| Crystal | Symmetry | Case | Theory | Calculated smallest direct gap [eV] | lab value |
|---|---|---|---|---|---|
| 2H-SnS2 | P-3m1 | +1.6% biaxial strain in the (0001) plane, other dimensions held | HSE06@PBE | 2.217 | unstrained SnS2 (CdI2 type (C6), P-3m1): smallest direct gap 2.88 eV (direct transition, optical absorption) |
| 2H-copper scandium oxide | - | - | GGA-PBEsol | 2.345 | CuScO2 (3-layer polytype, R-3m): optical gap 3.88 eV (powder, UV-vis absorption spectra) |
| alpha-GeTe | R3m | +2% biaxial strain in the (0001) plane, other dimensions held | B3LYP | 1.657 | - |
| cadmium sulfide | P63mc | - | HSE06@PBE | 2.081 | CdS (sphalerite, F-43m): band gap 2.42 eV (298 K) |
| cristobalite-type boron arsenate | I-4 | at 2.5 GPa | vdW-DF-cx | 4.790 | - |
| potassium peroxide | P63/mmc | - | DFT-LDA | 2.475 | - |
| zinc-blende GaAs | F-43m | +4.5% biaxial strain in the (001) plane | mBJ | 0.852 | unstrained GaAs (F-43m): band gap 1.42 eV (298 K, direct) |
| zinc-blende AlAs | F-43m | - | GW (G0W0@PBE) | 2.733 | smallest direct gap 2.95 eV (cubic) |
| c-boron nitride | - | at 8 GPa | GW (G0W0@PBE) | 11.18 | BN (hexagonal (h-BN), P63/mmc): smallest direct gap 6.45 eV (film, doped, 300 K, photocurrent excitation spectroscopy) |
| rock-salt CaS | Fm-3m | +0.8% biaxial strain in the (111) plane | HSE | 4.274 | unstrained CaS (NaCl structure, Fm-3m): smallest direct gap 5.34 eV (2 K, at X) |
| zinc-blende aluminum phosphide | - | at 6 GPa | HSE | 4.675 | AlP (F-43m) at ambient pressure: smallest direct gap 3.6 eV (298 K) |
| 2H-silicon carbide | P63mc | +2.25% shear strain between [0001] and [11-20] | RPBE | 3.965 | unstrained SiC (3C, F-43m): smallest direct gap 6.0 eV (298 K) |
| rhombohedral germanium selenide | - | - | GGA-PBEsol | 0.300 | GeSe (Pnma): smallest direct gap 1.15 eV (single crystal, room-temperature absorption) |
| cubic BAs | F-43m | at 3 GPa | HSE06@PBE | 4.124 | BAs (zinc blende, F-43m) at ambient pressure: smallest direct gap 4.12 eV (300 K, spectroscopic ellipsometry) |
| RbScS2 | R-3m | - | DFT-LDA | 2.316 | - |
| Al2SeS | R3m | - | HSE06@PBE | 3.166 | - |
| KBr | Pm-3m | - | WC | 4.271 | KBr (Fm-3m): band gap 7.6 eV |
| zinc-blende ZnS | F-43m | - | GGA-PBEsol | 2.095 | band gap 3.7 eV (295 K, optical transmission) |
| galena (lead sulfide) | - | +3% biaxial strain in the (001) plane | GW (G0W0@PBE) | 0.887 | unstrained PbS (rocksalt, Fm-3m): smallest direct gap 0.41 eV (300 K) |
| HfPtSi | F-43m | +1.2% biaxial strain in the (001) plane | DFT-LDA | 2.009 | - |
| zinc-blende Si0.5Ge0.5 | - | +0.5% biaxial strain in the (001) plane | HSE | 2.521 | - |
| wurtzite zinc oxide | P63mc | - | GGA-PBE | 0.735 | band gap 3.44 eV |
| InGaAlN3 | P3m1 | -1.6% biaxial strain in the (0001) plane | DFT-LDA | 0.821 | - |
| KLaS2 | R-3m | +3% biaxial strain in the (0001) plane | PBEsol+D3(BJ) | 2.744 | - |
| lonsdaleite silicon | - | +1.6% uniaxial strain along [11-20] | HSE | 1.501 | unstrained Si (Fd-3m): smallest direct gap 3.5 eV (298 K, at zone centre) |
| alpha-magnesium hydride | - | - | GW (G0W0@LDA) | 6.470 | - |
| PtS | P42/mmc | -1.5% uniaxial strain along [001] | GW (G0W0@PBE) | 1.237 | PtS (tetragonal, B17, P42/mmc): band gap 0.64 eV (polycrystal, thermal gap, p-type) |
| LiBeSb | P4/nmm | - | AM05 | 0.802 | - |
| LuScInN3 | I4mm | - | optB88-vdW | 0.486 | - |
| cubic magnesium germanide | - | at 3 GPa | HSE | 2.101 | Mg2Ge (antifluorite, Fm-3m) at ambient pressure: smallest direct gap 1.64 eV (E0 transition at k = 0, tentative assignment, electroreflectance) |
| ordered Sn0.25Si0.75 | R3m | - | TPSS | 0.428 | - |
| ilmenite magnesium titanate | - | - | HSEsol | 5.237 | band gap 3.7 eV (geikielite) |